Calculated properties

Within LDA, neutral Sn on the Na site in NaSnP [#186] (simulation box of 24 atoms) is found to have a theoretical widest gap near the Fermi level of 0.433 eV and a theoretical gap between filled and empty levels of 0.000 eV. Experimentally, undoped NaSnP (P63mc) has a band gap of 0.95 eV (powder, diffuse reflectance). Within LDA, Br at the Cl position in β-ZrNCl (substitution level 1/8) is found to have a theoretical widest gap near the Fermi level of 1.633 eV and a theoretical gap between filled and empty levels of 1.633 eV. Measurements on undoped ZrNCl (R-3m) find a band gap of 3.0 eV. Within r2SCAN+rVV10, Al at the Zn position (site 1 of 5) in ordered Cd0.5Zn0.5S0.2Te0.8 [#1] (substitution level 1/10) is found to have a theoretical widest gap near the Fermi level of 0.843 eV and a theoretical gap between filled and empty levels of 0.000 eV. Within PBE, Sn substituting for Ga in GaP [P3m1] (under +0.75% of biaxial strain in the (0001) plane, 1 in 18) is found to have a theoretical widest gap near the Fermi level of 1.034 eV and a theoretical gap between filled and empty levels of 0.000 eV. Experimentally, GaP (F-43m) has a band gap of 2.25 eV (p-type). A neutral vacant O site in dolomite-type BaB2TiO6 [#148] (simulation box of 30 atoms) was studied in HSE06, where its theoretical widest gap near the Fermi level equals 2.374 eV and its theoretical gap between filled and empty levels equals 2.374 eV. Within HSE06@PBE, LuH3O3 [P63] is found to have a theoretical widest gap near the Fermi level of 5.806 eV and a theoretical gap between filled and empty levels of 5.806 eV. A neutral vacant O site (site 1 of 3) in ordered Ge0.25Si0.75O2 [#65] (simulation box of 24 atoms) was studied in PBE0@PBE, where its theoretical widest gap near the Fermi level equals 5.628 eV and its theoretical gap between filled and empty levels equals 5.628 eV. A neutral Li vacancy in LiAlBr4 [Cmmm] (48-atom cell) was studied in PBEsol, where its theoretical widest gap near the Fermi level equals 2.492 eV and its theoretical gap between filled and empty levels equals 0.000 eV. Within optB86b-vdW, S substituting for Sb in InAlPSb [R3m] (1 in 7) is found to have a theoretical widest gap near the Fermi level of 0.470 eV and a theoretical gap between filled and empty levels of 0.000 eV. A neutral Sn-on-Se antisite (next to 1 Pt and 2 Sn) in a sheet of Sn2ZrPtS4Se4 (36-atom cell) was studied in HSE06, where its theoretical widest gap near the Fermi level equals 1.002 eV and its theoretical gap between filled and empty levels equals 1.002 eV. Within HSE06@PBE, ordered SnSe1.25S0.75 [#8] is found to have a theoretical widest gap near the Fermi level of 1.085 eV and a theoretical gap between filled and empty levels of 1.085 eV. Within WC, InAlO3 [#8] is found to have a theoretical widest gap near the Fermi level of 2.014 eV and a theoretical gap between filled and empty levels of 2.014 eV. Within HSE06@PBE, ordered W0.5Mo0.5Se1.5Te0.5 [#156] is found to have a theoretical widest gap near the Fermi level of 0.929 eV and a theoretical gap between filled and empty levels of 0.929 eV. Within HSE06@PBE, Ta at the Nb position in rhombohedral KNbO3 [#160] (substitution level 1/7) is found to have a theoretical widest gap near the Fermi level of 4.219 eV and a theoretical gap between filled and empty levels of 4.219 eV. A neutral vacant Hf site (site 1 of 2) in ordered Hf0.75Zr0.25O2 [#121] (simulation box of 24 atoms) was studied in HSE06, where its theoretical widest gap near the Fermi level equals 5.114 eV and its theoretical gap between filled and empty levels equals 5.114 eV. Within HSE03, a free-standing 2D crystal of ordered PtSTe0.25Se0.75 is found to have a theoretical widest gap near the Fermi level of 1.816 eV and a theoretical gap between filled and empty levels of 1.816 eV.